Calculated properties

1. Ge2 Nb1 V2 in P4/mbm: PBE net magnetic moment μ 0.00 Bohr magnetons per atom
2. Ge1 O4 Si1 in P63, pressure: 3 GPa: GW (G0W0@PBE) calculated lowest direct bandgap 7.581 eV
3. Ge1 S1 Se1, ultrathin sheet, in-plane uniaxial ε = +2.4%, ⊥ shortest lattice translation, other dimensions kept constant: LDA energy relative to the unstrained structure 3.930 meV per atom, uniaxial stress (tension positive) 1.769 N/m
4. Cd1 F2, ultrathin sheet, uniaxially strained by +1.6% along a shortest lattice vector: RPBE lowest optical-branch frequency at the BZ center (negative for an imaginary mode) 228.2 cm-1
5. IrPdNi6Si8 in Pm: LAK (remark: doubtful: it includes the strain energy of another functional's geometry) E_form -0.35 eV atom⁻¹
6. Hf1 Re1 S2 Se2 in P3m1, +3% (0001) biaxial strain: PBE+D3(BJ) average DOS within approximately ±0.2 eV of the Fermi level 0.507 states/eV per atom, energy relative to the unstrained structure 23.33 meV per atom, average in-plane stress (σxx + σyy)/2 (tensile > 0) 5.967 GPa
7. O4 Ti1 Zr1 in P-4m2, pressure: 3 GPa: PBEsol lattice parameter a 3.467 Å, c-axis length 5.103 Å, density ρ 5.498 g cm⁻³, ⟨dNN⟩ 1.981 Å, average of the 4 shortest interatomic distances from the Ti site 1.952 Å [measured: O4 Ti1 Zr1 (orthorhombic, Pbcn) at ambient pressure: density 5.06 g/cm³]
8. Mg3 O4 Zn1 in Pmmm, +2.25% [001]/[100] shear strain: PBE+D3(BJ) harmonic mean of the directional hole effective masses 1.409 mₑ
9. bcc Fe: PBEsol maximum spin magnetic moment on a single atom 2.114 Bohr magnetons, Voigt-Reuss-Hill Poisson ratio ν_VRH 0.301, longitudinal wave speed cL in a polycrystal 6.463 km/s, aggregate shear-wave velocity VS 3.450 km/s, θD from elastic constants 518.4 K [measured: ordered moment 2.2 μB (for Fe, polarized neutron diffraction), Poisson's ratio 0.29 (polycrystal, 295 K), longitudinal speed of sound 5950 m/s (293 K), transverse speed of sound 3.24 km/s (polycrystal, 295 K), Debye temperature 470 K (α, bulk)]
10. Ge1 O8 Ti3 in P4/mmm: r²SCAN E_form -2.54 eV atom⁻¹
11. 2H-WS2 in P63/mmc: LDA volume per atom 17.1 Å^3/atom [measured: volume 17.68 Å³/atom (diffraction)]
12. Ni1 Si4 W1 in F222: PBEsol average DOS within approximately ±0.2 eV of the Fermi level 0.685 states/eV per atom
13. Co2 Si2 Y1 in I4/mmm: RPBE calculated VBM–CBM gap 0.00 eV
14. Br1 Mn2 P1 in R-3m: PBE (remark: not the ground state) average DOS within approximately ±0.2 eV of the Fermi level 0.615 states/eV per atom, average band velocity magnitude at EF 2.610 10⁵ m/s, spin polarization around the Fermi energy -20.16 %, maximum spin magnetic moment on a single atom 2.737 Bohr magnetons
15. As4 Ga1 In4 P1 in I4mm, -3% [100] uniaxial strain: PBE c-axis length 28.29 Å, density ρ 6.404 g cm⁻³, ⟨dNN⟩ 2.737 Å, shortest center-to-vertex distance in the P coordination polyhedron 2.529 Å, distance from phosphorus to the furthest atom in its first coordination sphere 2.868 Å, average transverse strain 1.114 %
16. AlB2-type ScB2 in P6/mmm, +2% uniaxial strain along [11-20]: r²SCAN (remark: without LO-TO splitting) highest phonon wavenumber at q = 0 (without LO–TO splitting) 781 cm-1
17. Ni1 Pt1 in R-3m, keeping the NiCu lattice: PBEsol average DOS within approximately ±0.2 eV of the Fermi level 1.308 states/eV per atom, average band velocity magnitude at EF 3.836 10⁵ m/s, spin polarization around the Fermi energy -49.14 %, maximum spin magnetic moment on a single atom 0.632 Bohr magnetons [measured: unstrained Ni0.5Pt0.5 (alloy, Fm-3m): ordered moment 0.28 μB (for Ni, magnetic diffuse neutron scattering)]
18. cubic GeSe: r2SCAN+rVV10 longitudinal wave speed cL in a polycrystal 4.780 km/s, aggregate shear-wave velocity VS 2.922 km/s, θD from elastic constants 343.2 K
19. covellite CuS in P63/mmc, +3.6% [0001] uniaxial strain: r2SCAN+D3(BJ) volume per atom 16.9 Å^3/atom [measured: unstrained CuS (P63/mmc): volume 17.04 Å³/atom (diffraction)]
20. Al2AsBi in R3m: PBE volume per atom 28.2 Å^3/atom
21. Cr2 Ge1 S6 Si1 in R3: r2SCAN+rVV10 (remark: not the ground state) average electron effective mass 1.44 mₑ
22. PbGeCSi in P3m1, at 3 GPa: rev-vdW-DF2 volumetric strain -4.784 %
23. Ca1 Pb1 Te2 in P4/mmm: LDA volume per atom 31.3 Å^3/atom
24. La4N2Te3 in Pnnm: SevenNet-l3i5 (machine-learned potential) volume per atom 30.6 Å^3/atom